Calculated properties

compound, symmetry, system, method, remark, result, lab value
BiTlTeSe, C2/m, -, DFT-PBEsol, -, "VRH shear modulus G 21.29 GPa; VRH Young's modulus 53.86 GPa; frequency of the highest optical mode at Γ in the computed cell 136.3 1/cm; alloy formation enthalpy from the R-3m parent compounds TlBiSe2 and TlBiTe2 5.120 meV per atom; Poisson's ratio (Hill) 0.265; speed of sound (longitudinal, polycrystalline) 2.834 km/s", -
GaSrGeH, P3m1, +0.5% equibiaxial strain in (0001), DFT-PBEsol, -, out-of-plane strain normal to (0001) -0.329 %, -
beta-beryllium oxide, -, -, PET-OMat-S (machine-learned potential), -, energy difference ΔE with respect to the wurtzite phase 8.56 meV per atom, -
Hg2Pt, P4/mmm, -, PET-OMAD-S (machine-learned potential), -, V/N 21.7 A^3/atom, volume = 21.33 Å³/atom (diffraction)
Ti3SiCN3, P4mm, -, DFT (r2SCAN), -, E_f -1.23 eV atom⁻¹, -
C15 V2Ta, -, -, DFT-PBE, -, V/N 15.2 A^3/atom, volume = 15.29 Å³/atom (diffraction)
anatase-type zirconia, I41/amd, -, DFT-PBEsol, without LO-TO splitting, maximum zone-center phonon frequency (no LO-TO splitting) 616 1/cm, "ZrO2 (monoclinic, P21/c): highest zone-centre phonon = 753 cm⁻¹ (powder, Raman spectroscopy)"
YGaN2, P-4m2, at 5 GPa, DFT (r2SCAN), -, ΔV/V -3.304 %, -
ordered Ga0.5Al0.5N, P3m1, -1.2% equibiaxial strain in (0001), DFT-PBEsol, -, stiffness matrix element C13 105.5 GPa; stiffness matrix element C33 409.8 GPa; stiffness matrix element C44 93.81 GPa; E_strained − E_unstrained 4.721 meV per atom; ⟨σ∥⟩ (tension positive) -5.578 GPa; Poisson's ratio (Hill) 0.273, -
L10 CuNi, P4/mmm, -, DFT (r2SCAN), doubtful, "near-Fermi-level density of states (DOS, window half-width ≈ 0.2 eV) 1.009 states/eV per atom", -
NaNCO, R3m, -, vdW-DF, -, computed E_gap 4.52 eV, -
epsilon-hafnium dihydride, I4/mmm, -, DFT (r2SCAN), -, room-temperature resistivity 13.2 uOhm cm, -
Nb2BAs, P63/mmc, -, DFT-PBE, -, V/N 15.0 A^3/atom, -
antifluorite rubidium selenide, -, -0.75% equibiaxial strain in (001), revTPSS, -, computed smallest valence-to-conduction band gap at the same k-point 2.468 eV, -
ordered Sc0.5Al0.5N, P4/mmm, -, DFT (LDA), -, hole effective mass (harmonic mean over directions) 0.264 mₑ, -
PtCu, P4/mmm, -, DFT-PBE, -, V/N 13.8 A^3/atom, -